Calculated properties

According to DFT-PBE, HgKAs (P63/mmc, no. 194) has a crystal density of 5.54 g cm⁻³, an energy relative to competing phases of -22 meV/atom, a cohesive energy of 1.71 eV per atom and a DOS at the Fermi level of 0.05 per eV per atom.
When UFeBa2O6 (Fm-3m) is measured, the volume is 14.61 Å³/atom (diffraction). At the r²SCAN+U level, UFeBa2O6 (Fm-3m, no. 225) shows an atomic volume of 14.7 Å³ per atom.
According to DFT-r2SCAN, ZnNi3CoO4(PO4) (Cm) has a crystal density of 5.57 g cm⁻³, an energy relative to competing phases of 108 meV/atom and a cohesive energy of 4.81 eV per atom.
According to DFT-r2SCAN, MgMnN2 (R-3m) has a magnetic moment of 0.00 Bohr magnetons per atom.
According to r²SCAN+rVV10, InYS2 (R-3m, no. 166) has a magnetic moment of 0.00 Bohr magnetons per atom.
According to r²SCAN+U, Cr2Ag3F12 (P-3, no. 147) has an atomic volume of 20.6 Å³ per atom.
At the DFT-r2SCAN level, TcLaGe (P4/nmm, no. 129) shows a magnetic moment of 0.00 Bohr magnetons per atom.
At the DFT-r2SCAN level, GdWRu4Si3 (P4/nmm) shows a modulus of elasticity in shear of 100 GPa and a Young's modulus of 256 GPa.
At the r²SCAN+rVV10 level, MnK4O3I2 (C2/m, no. 12) shows a maximum local moment m_max of 2.40 μ_B, a magnetization of 0.00 T and an energy advantage of parallel spin alignment over the best alternative arrangement of -166 meV per magnetic atom.
According to r²SCAN+rVV10, La2O2F (P4/nmm, no. 129) has a magnetic moment of 0.00 Bohr magnetons per atom.
According to DFT-r2SCAN, YPd2Al3 (P6/mmm) has an E_form of -0.90 eV per atom.
At the DFT-PBE level, Ta6Cu5Al5Si2 (C2/m) shows an energy relative to competing phases of 18 meV/atom.
At the DFT-PBE level, AuErO (R-3m, no. 166) shows an E_form of -2.22 eV per atom.
At the r²SCAN+U level, Lu2Cr2O7 (P41212) (remark: the magnetic order is undecided) shows a maximum local moment m_max of 1.55 μ_B and a magnetization of 0.33 T.
At the DFT-r2SCAN level, AgBaAs (P63/mmc, no. 194) shows a crystal density of 6.36 g cm⁻³, an energy relative to competing phases of -79 meV/atom and a cohesive energy of 3.54 eV per atom.
According to vdW-DF3-opt2, PdSeS (Pc, no. 7) has a magnetic moment of 0.00 Bohr magnetons per atom.